Calculated properties

Compound & Symmetry & Case & lab value & Theory & Result \\
\hline
MnCoNiGe & F-43m & on the lattice of MnRhNiGe & unstrained MnCoNiGe (alloy, Fm-3m): saturation moment per atom 1.025 μB (5 K, magnetisation isotherm to 50 kOe) & revPBE & net magnetic moment μ 1.32 Bohr magnetons per atom \\
Cd$_{8}$S$_{3}$Se$_{3}$Te$_{2}$ & P4mm, No. 99 & - & - & revTPSS & mean density of states in a window of roughly ±0.4 eV centred on E$_{F}$ 0.142 states/eV per atom \\
copper indium gallium sulfide (CuIn$_{4}$GaS$_{8}$) & F$\bar{4}$3m, No. 216 & +1% biaxial strain in the (111) plane & - & DFT-PBE & a-axis length 10.74 angstrom; theoretical density 4.546 g/cm^3; average distance from each atom to its closest neighbor 2.442 angstrom; minimum first-shell distance around Cu 2.346 angstrom; first-shell Cu bond distance (max.) 2.363 angstrom; strain component in the direction normal to (111) -0.707 % \\
karrooite (MgTi2O5) & Cmcm & at 9 GPa & MgTi2O5 (Cmcm) at ambient pressure: volume 11.37 Å³/atom (diffraction) & GFN1-xTB (tight binding) & atomic volume 9.3 Å³ per atom \\